DFT results

DFT (r2SCAN) gives Mg2YCP (P4mm) (remark: doubtful: the gap is so narrow that the bands may be crossed or inverted) a calculated minimum direct band gap of 0.207 eV. DFT (PBEsol) gives WTiO4 (Cmmm) (at 8 GPa) a d$_{max}$ from W to its first coordination shell of 2.001 Å and a volume change of -2.871 %. DFT (PBE) predicts that TiNiSi$_4$ (Amm2) (P = 4 GPa) has an a-axis lattice constant of 3.590 Å, a b-axis lattice constant of 3.524 Å, a cell length c of 12.42 Å, a crystal density of 4.628 g/cc and a mean nearest-neighbor separation of 2.456 Å. DFT (PBEsol) predicts that alpha-LiGaO$_2$ (+2.4% [11$\bar{2}$0] uniaxial strain, lateral dimensions fixed) has a softest optical mode frequency at q = 0 (negative if unstable) of 188.4 cm^-1, a mean high-frequency relative permittivity of 3.776 and a directionally averaged long-wavelength refractive index of 1.943. As measured, unstrained LiGaO2 (Pna21) has an electronic permittivity of 3.017 (along c, ellipsometry) and a refractive index of 1.72 (single crystal, at 2800 nm, greatest principal value, x and z indices not resolved). DFT (PBEsol) predicts that Fe$_2$PtNi (Cmmm) (ε$_{biax}$ = +3% in the (010) plane) has a magnetic moment per atom of 1.64 μB per atom. DFT (r2SCAN) predicts that IrWO$_5$ (Amm2) (ε_[010] = -2%, uniaxial) has an a-axis lattice constant of 3.762 Å, a b-axis lattice constant of 3.842 Å, a cell length c of 12.43 Å, a crystal density of 8.433 g/cc, a mean nearest-neighbor separation of 1.877 Å and a shortest O nearest-neighbour distance of 1.779 Å. DFT (LDA) gives VBC (P$\bar{6}$m2) (ε$_{biax}$ = +2.4% in the (11$\bar{2}$0) plane) a calculated band gap of 0.00 eV. DFT (PBE) gives MgZnO$_2$ (R$\bar{3}$m) (ε$_{biax}$ = +2% in the (0001) plane) (remark: doubtful) a hole eff. mass (directional harmonic avg.) of 1.504 m₀. PBE+U gives Ca$_3$RuFeO$_6$ (R$\bar{3}$c) an E$_f$ of -2.49 eV atom⁻¹. PBE+D3(BJ) gives ZrCl3 (P63/mcm) (-3.6% biaxial strain in the (10-10) plane) a cell length c of 5.782 Å, a crystal density of 3.359 g/cc, a mean nearest-neighbor separation of 2.525 Å, a shortest Zr nearest-neighbour distance of 2.519 Å, a d$_{max}$ from Zr to its first coordination shell of 2.530 Å and a strain perpendicular to the (10$\bar{1}$0) plane of 1.985 %. Experimentally, unstrained ZrCl3 (P63/mcm) has a = 6.384, c = 6.134 Å (powder, Guinier X-ray diffraction). Experimentally, unstrained ZrCl3 (phase not stated) has a density of 3 g/cm³ (291 K). DFT (r2SCAN) gives Ti3Nb3C4 (P-3m1) (at 2.5 GPa) a volume change of -1.321 %. DFT (LDA) predicts that CoRh (P3m1) has a calculated band gap of 0.00 eV. PW91 predicts that Na$_2$KAlF$_6$ (Fm$\bar{3}$m) (fixed Na$_2$KScF$_6$ cell) has a calculated minimum direct band gap of 4.909 eV. Vashishta (force field) gives zinc-blende InP a V/N of 25.3 Å³/atom. As measured, it has a volume of 25.03 Å³/atom (diffraction). PW91 gives NiWO4 (P2/c) (+0.75% biaxial strain in the (001) plane) a hole eff. mass (directional harmonic avg.) of 2.378 m₀ and a max. atomic spin moment m$_s$ of 1.558 Bohr magnetons. Experiment gives NiWO4 (P2/c) an ordered moment of 2.25 μB (for Ni, by neutron diffraction, on a single crystal). PET-MAD-S 1.6 (machine-learned potential) predicts that 15R-SiC (+0.75% shear, axes [0001] and [11$\bar{2}$0]) has a total energy per atom referenced to zero strain of 0.241 meV per atom and a shear stress τ of 1.050 GPa. PET-MAD-S 1.6 (machine-learned potential) predicts that Cs2CuBiBr6 (P4/mmm) has a softest optical mode frequency at q = 0 (negative if unstable) of -90.57 cm^-1. PET-OMat-S (machine-learned potential) predicts that Cd$_3$Ag$_2$Cu$_7$ (P$\bar{4}$m2) has a softest optical mode frequency at q = 0 (negative if unstable) of 56.15 cm^-1. MS2 predicts that a sheet of WTe2 has a calculated minimum direct band gap of 1.236 eV. mBJ gives ScCu$_3$Se$_3$ (R$\bar{3}$) (P = 5 GPa) a hole eff. mass (directional harmonic avg.) of 0.410 m₀. DFT (PBE) gives RuFe$_6$ (C2/m) (ε_[010] = +3%, uniaxial) a magnetic moment per atom of 2.09 μB per atom. rev-vdW-DF2 predicts that Ge$_2$AsScO$_5$ (P3m1) has an E$_f$ of -1.61 eV atom⁻¹. DFT (PBEsol) predicts that Hf$_2$Zr$_2$SnS$_{10}$ (R$\bar{3}$m) has an E$_f$ of -1.12 eV atom⁻¹. DFT (LDA) predicts that TaMoB$_4$ (Pmmm) has a V/N of 8.7 Å³/atom.